We ran PET-MAD-S 1.6 (machine-learned potential) on the lanthanum copper antimonide LaCuSb (P63/mmc) and found that its bulk modulus B is 64 GPa.
When Mg4RuCu3 intermetallic (P4/mmm) is calculated with DFT-PBEsol, the density of states N(E) averaged over approximately E_F ± 0.2 eV is 0.368 states/eV per atom, the shear modulus (VRH average) is 39.23 GPa, the VRH-averaged elastic modulus E is 102.6 GPa, the elastic stiffness coefficient c11 is 174.2 GPa, the elastic stiffness coefficient c12 is 16.93 GPa and the elastic stiffness coefficient c13 is 74.71 GPa.
We ran r²SCAN+D3(BJ) on Br4 C1 (I-42m) (at 3 GPa) and found that its directional harmonic mean hole mass ⟨1/m_h*⟩⁻¹ is 1.024 m_0.
We ran DFT-HSE06 on WPtNi2Al4 (R3m) and found that its theoretical band gap E_g is 0.0 eV.
We ran DFT (LDA) on Cu1 Hg1 Li1 S4 Si1 (I-4) and found that its formation energy per atom is -0.7 eV/atom.
When corundum-type Mg4Ta2O9 (P-3c1) ((0001)-plane biaxial strain: -0.75%) is calculated with DFT-HSE06, the theoretical lowest direct bandgap is 6.051 eV, the strain energy per atom is 1.497 meV atom⁻¹ and the mean in-plane stress (negative in compression) is -2.845 GPa.
We ran DFT-HSE06 on Al1 As3 Ga4 P2 (Imm2) ((010)-plane biaxial strain: +1.2%) (remark: doubtful) and found that its imaginary refractive index (589 nm) is 0.012.
When the manganese nitride Mn3N2 (I4/mmm) ((001)-plane biaxial strain: +2%) is calculated with DFT-HSE06 (remark: not the ground state), the highest spin moment of any atom is 3.409 Bohr magnetons. As measured, unstrained Mn3N2 (I4/mmm) has an ordered moment of 3.4 μB (for Mn, 11 K, neutron powder diffraction).
We ran optPBE-vdW on Ag2Cu4Pt (Imm2) (+3.6% uniaxial strain along [100]) and found that its density of states N(E) averaged over approximately E_F ± 0.2 eV is 0.311 states/eV per atom.
We ran DFT-PBEsol on the barium vanadium oxide BaV3O8 (C2/m) ((001)-plane biaxial strain: +1%) and found that its V/N is 15 Å3/atom.
When Hf2VS6 (R-3) (at 2 GPa) is calculated with DFT (LDA) (remark: doubtful), the density of states N(E) averaged over approximately E_F ± 0.2 eV is 0.503 states/eV per atom.
When Ge1 Si5 W3 (I4mm) is calculated with SevenNet-l3i5 (machine-learned potential), the lowest zone-center optical phonon frequency (negative if imaginary) is 81.53 cm⁻¹.
We ran DFT-r2SCAN on the tungsten arsenide WAs2 (C2/m) ((100)-plane biaxial strain: +2.4%) and found that its V/N is 18 Å3/atom.
When Tl2BiSbO8 (Immm) is calculated with SCAN0, the theoretical lowest direct bandgap is 1.056 eV.
We ran DFT-r2SCAN on the zinc cadmium selenide ZnCdSe4 (P21/c) and found that its V/N is 23 Å3/atom.
We ran DFT-PBEsol on Ti3AuIn2 intermetallic (P4/mmm) (ε_biax = +3% in the (001) plane, all other strains zero) and found that its density of states N(E) averaged over approximately E_F ± 0.2 eV is 0.951 states/eV per atom, its strain energy per atom is 24.06 meV atom⁻¹ and its mean in-plane stress (negative in compression) is 6.984 GPa.